Computed values

formula  symmetry  theory  θ_D from elastic constants [K]  experimental value
LiCaSb  P4/nmm  WC  311.1  -
GaScO3  R-3c  PBEsol  571.1  -
CaBeO4  P2_1/c  MACE-MPA-0+D3(BJ) (machine-learned potential)  606.7  -
Na2La2Si3O10  I4/mmm  PBEsol  625.2  -
ZnMnSeTe  Pm  MACE-MPA-0 (machine-learned potential)  231.4  -
Co  Fm-3m  RPBE  485.4  Debye temperature = 410 K (cubic)
Al4PAs3  Pm  PET-OMAD-S (machine-learned potential)  386.9  -
Cd4S2SeTe  Pm  PBE+D3(BJ)  175.4  -
BaSnZr2O6  Pmm2  PBEsol  442.7  -
tungsten phosphide  P-6m2  PBE  458.6  WP (Pnma): Debye temperature = 472 K (single crystal, calorimetric, low-temperature specific heat)
RhRuZn2  Fm-3m  PBEsol  369.3  -
Li2TaPO6  R3  PBEsol  755.1  -